DFT results

crystal; symmetry; system; theory; remark; highest phonon wavenumber at q = 0 (without LO–TO splitting) [cm^-1]; measured
Hf₂ZrRh; P4/mmm; +1.6% uniaxial deformation along [110], cell otherwise fixed; HSE06; without LO-TO splitting; 181; -
LuSc₃GaN₅; R3m; -; r2SCAN; without LO-TO splitting; 663; -
NbAs2; C2/m; -3% biaxial strain in the (100) plane; N12; without LO-TO splitting; 323; unstrained NbAs2 (monoclinic, C2/m): highest zone-centre phonon = 300 cm⁻¹ (single crystal, 10 K, polarized Raman scattering)
Pt4ZnCuAl2; Cmmm; -; PBEsol; without LO-TO splitting; 313; -
RuWP₂; P6₃/mmc; -; HSE06; without LO-TO splitting; 414; -
HgZn₃S₂Se₂; Pm; ε_[100] = +1%, uniaxial; PBEsol; without LO-TO splitting; 317; -
GaAl₃P₂As₂; Pmm2; -; PBEsol; without LO-TO splitting; 436; -
LiBeZrAu; F4̄3m; -; PBEsol; without LO-TO splitting; 398; -
ordered In₀.₂₅Al₀.₇₅Sb; I4̄2m; +2% (100) biaxial strain; PBEsol; without LO-TO splitting; 317; -
AuSn₂Sb; R3̄m; +1% (0001) biaxial strain; PBEsol; without LO-TO splitting; 120; -
cubic titanium disulfide; -; under +4.5% shear between [110] and [001]; r2SCAN; without LO-TO splitting; 387; -
FeIn; P6/mmm; -; HISS; without LO-TO splitting; 261; -
YPd₂Al₃; P6/mmm; -1.5% (101̄0) biaxial strain; HSE06; without LO-TO splitting; 457; -
Sc2IrCu; Fm-3m; +0.8% biaxial strain in the (110) plane; HSE06; without LO-TO splitting; 273; -
Cs2Li4Br5Cl; I-42m; at 1.5 GPa; r2SCAN; without LO-TO splitting; 409; -
ScTiCu₄ZnAl; P4/mmm; -; PBEsol; without LO-TO splitting; 315; -
Mn₂OsC₆As₆; P3̄1m; -; r2SCAN; without LO-TO splitting; 1149; -
InB3N3As; R3m; -; PET-OMAD-S (machine-learned potential); without LO-TO splitting; 1215; -
TaMo₅; P2/m; +2% uniaxial deformation along [100], cell otherwise fixed; CHGNet 0.3.0 (machine-learned potential); without LO-TO splitting; 139; -
Cu₂CdSnS₂Se₂; Fmm2; -; PBEsol; without LO-TO splitting; 307; -
In₂SbTe; P4/mmm; -; PBEsol; without LO-TO splitting; 136; -
Cu₂Si; Fm3̄m; -; PET-OMat-S (machine-learned potential); without LO-TO splitting; 325; -
MoSiGe; P3₂12; +0.75% (0001) biaxial strain; PET-MAD-S 1.6 (machine-learned potential); without LO-TO splitting; 350; -
CoPdAgIn; Pmmm; lattice parameters set to PtPdAgIn values; HSE06; without LO-TO splitting; 189; -